Simulation summary

Crystal  Symmetry  Theory  Result  measured
AgLiC2  P-6m2  r²SCAN  Ag 4d orbital occupancy per atom 9.7; VBM-referenced center of mass of the occupied Ag 4d partial DOS -3.00 eV; C 2p orbital occupancy per atom 3.3; VBM-referenced center of mass of the occupied C 2p partial DOS -2.92 eV  -
Ir2RuMg2Sc5  P4/mbm  r²SCAN  density of electronic states at ε_F 0.92 per eV per atom  -
Zn3Au2Rh2  R-3m  r²SCAN  ε_2 at 3 eV excluding the intraband (Drude) term 11; ε_2 at 5 eV excluding the intraband (Drude) term 5.7  -
Cu2MnGeSe4  I-42m  HSE06  calculated bandgap 1.16 eV  Cu2MnGeSe4 (Pmn21): band gap = 1.48 eV
IrCuAl2  Cmme  r²SCAN  calculated bandgap 0.00 eV  -
AlPdRuSc  F-43m  r²SCAN  ε_2 at 3 eV excluding the intraband (Drude) term 12; ε_2 at 5 eV excluding the intraband (Drude) term 13  -
YMnSe3  Pnma  r²SCAN  stiffness coefficient c11 81.7 GPa; stiffness coefficient c12 51.5 GPa; stiffness coefficient c13 65.7 GPa; stiffness coefficient c22 120 GPa; stiffness coefficient c23 53.2 GPa; stiffness coefficient c33 130 GPa  -
In2HfI2Br4  C2/m  HSE06  calculated bandgap 2.93 eV  -